Calculated properties

Hg3SeTe2 (Imm2) / PBEsol / volume: 33 Å³/atom
BiVO4 (Cmmm) / PET-MAD-S 1.6 (machine-learned potential) / volume: 13 Å³/atom; vs experiment: BiVO4 (Pbcn): volume 13.44 Å³/atom (diffraction)
TaVC2 (P-6m2) / LDA / volume: 10 Å³/atom
NbTa₃C₄ (#65), -3% uniaxial strain along [010] / MACE-MPA-0 (machine-learned potential) / volume: 11 Å³/atom
CoIr (#166) / SevenNet-0 (machine-learned potential) / volume: 13 Å³/atom
ZrO2 (P42/nmc), -3% biaxial strain in the (100) plane / rigid-ion Morse (force field) (remark: doubtful) / volume: 11 Å³/atom; vs experiment: unstrained ZrO2 (P42/nmc): volume 11.16 Å³/atom (diffraction)
CoSn3 (P42/mnm) / PET-OMat-S (machine-learned potential) / volume: 23 Å³/atom
ScRh3B (Pm-3m) / PBEsol / volume: 14 Å³/atom; vs experiment: volume 13.56 Å³/atom (diffraction)